First-principles data

* calcium- and tin-codoped wurtzite GaN, with 8.33% and 8.33% of cation sites occupied, respectively, zero stress, one Ga<sub>40</sub>Ca<sub>4</sub>Sn<sub>4</sub>N<sub>48</sub> special quasirandom structure (SQS): DFT (PBEsol) (remark: not checked against measurements) lattice constant a 3.257 angstrom, c lattice parameter 5.267 angstrom
* Zn/W co-doped rocksalt AlN with 25% Zn and 8.33% W on the cation sites, zero stress, one Al<sub>32</sub>Zn<sub>12</sub>W<sub>4</sub>N<sub>48</sub> special quasirandom structure (SQS): DFT (r2SCAN) (remark: not checked against measurements) lattice constant a 4.154 angstrom
* wurtzite-type AlN with boron substituted on 4.17% of the cation sites, (0001) film, ε<sub>xx</sub> = ε<sub>yy</sub> = -3%, single SQS cell (Al<sub>46</sub>B<sub>2</sub>N<sub>48</sub>): DFT (r2SCAN) (remark: not checked against measurements) lattice constant a 2.993 angstrom, c lattice parameter 5.023 angstrom
* HfO<sub>2</sub> (polar orthorhombic Pca2₁) doped with Be on 9.38% of the cation sublattice and charge-balanced by vacancies on 4.69% of O sites, zero stress, one Hf<sub>29</sub>Be<sub>3</sub>O<sub>61</sub> special quasirandom structure (SQS): DFT (r2SCAN) (remark: not checked against measurements; the polar phase is strongly distorted; a more distorted form of the stress-free polar phase is lower) lattice constant a 5.216 angstrom, lattice constant b 5.047 angstrom, c lattice parameter 5.033 angstrom
* magnesium- and titanium-codoped wurtzite Al<sub>0.67</sub>Sc<sub>0.33</sub>N, with 8.33% and 8.33% of cation sites occupied, respectively, zero stress, one Al<sub>24</sub>Sc<sub>16</sub>Ti<sub>4</sub>Mg<sub>4</sub>N<sub>48</sub> special quasirandom structure (SQS): hybrid DFT (HSE06) (remark: not checked against measurements) lattice constant a 3.322 angstrom, c lattice parameter 4.935 angstrom
* Pd5AgP [P4/mmm]: DFT (r2SCAN) a 3.930 angstrom, unit-cell parameter c 6.925 angstrom
* Y-doped layered hexagonal Zn<sub>0.67</sub>Mg<sub>0.33</sub>O with charge-compensating cation vacancies (Y on 4.17%, vacancies on 2.08% of cation sites), layers held flat, zero stress, one Zn<sub>29</sub>Mg<sub>16</sub>Y<sub>2</sub>O<sub>48</sub> special quasirandom structure (SQS): DFT (PBEsol) (remark: not checked against measurements) lattice constant a 3.468 angstrom, c lattice parameter 4.381 angstrom
* wurtzite ZnO with lanthanum substituted on 12.5% of cation sites and a compensating cation-vacancy concentration of 6.25% of cation sites, zero stress, one Zn<sub>39</sub>La<sub>6</sub>O<sub>48</sub> special quasirandom structure (SQS): hybrid DFT (HSE06) (remark: not checked against measurements) lattice constant a 3.314 angstrom, c lattice parameter 5.298 angstrom
* Hf<sub>0.5</sub>Zr<sub>0.5</sub>O<sub>2</sub> (polar orthorhombic Pca2₁) doped with Ba on 3.12% of the cation sublattice and charge-balanced by vacancies on 1.56% of O sites, (111) film, ε<sub>xx</sub> = ε<sub>yy</sub> = +1%, single SQS cell (Zr<sub>16</sub>Hf<sub>15</sub>BaO<sub>63</sub>): DFT-LDA (remark: not checked against measurements) lattice constant a 5.238 angstrom, lattice constant b 5.022 angstrom, c lattice parameter 5.053 angstrom
* wurtzite-type GaN with lutetium substituted on 8.33% of the cation sites, zero stress, one Ga<sub>44</sub>Lu<sub>4</sub>N<sub>48</sub> special quasirandom structure (SQS): hybrid DFT (HSE06) (remark: not checked against measurements) lattice constant a 3.231 angstrom, c lattice parameter 5.210 angstrom
* perovskite SrTiO3 with 1 In for Ti and 1 F for O in 8 formula units, lowest arrangement found, stress-free, space group P1, pseudocubic axes a ≤ b ≤ c: DFT (PBEsol) (remark: not checked against measurements) a 3.919 angstrom, lattice parameter b 3.920 angstrom, unit cell parameter c 3.944 angstrom, unit-cell volume per formula unit (V/Z) 60.57 Å³, mean angle subtended at a shared anion by adjacent octahedral cations 165.5 °, max(abs(α − 90°), abs(β − 90°), abs(γ − 90°)) 0.2 °
* Ca-Si co-doped h-BN-like GaN (4.17% Ca, 4.17% Si of cation sites), constrained to be planar, zero stress, one Ga<sub>44</sub>Ca<sub>2</sub>Si<sub>2</sub>N<sub>48</sub> special quasirandom structure (SQS): DFT (r2SCAN) (remark: not checked against measurements) lattice constant a 3.325 angstrom, c lattice parameter 4.699 angstrom
* Nb<sub>2</sub>GaC MAX phase: DFT (r2SCAN) a 3.139 angstrom, unit-cell parameter c 13.553 angstrom [measured: a = 3.13, c = 13.56 Å (powder)]
* ZrO<sub>2</sub> (polar orthorhombic Pca2₁) doped with Mg on 3.12% of the cation sublattice and charge-balanced by vacancies on 1.56% of O sites, (111) film, ε<sub>xx</sub> = ε<sub>yy</sub> = -1%, single SQS cell (Zr<sub>31</sub>MgO<sub>63</sub>): DFT (PBEsol) (remark: not checked against measurements) lattice constant a 5.227 angstrom, lattice constant b 5.038 angstrom, c lattice parameter 5.064 angstrom
* zinc blende GaN, at the equilibrium lattice parameters: DFT (r2SCAN) lattice constant a 4.499 angstrom
* Sc/V co-substituted anatase TiO<sub>2</sub> with 1 Sc and 1 V on the Ti sublattice per 8 f.u., most stable of the configurations tested, unstressed P-42m structure, axes as in ideal anatase with a ≤ b: DFT (PBEsol) (remark: not checked against measurements) a 3.765 angstrom, lattice parameter b 3.765 angstrom, unit cell parameter c 9.686 angstrom, unit-cell volume per formula unit (V/Z) 34.33 Å³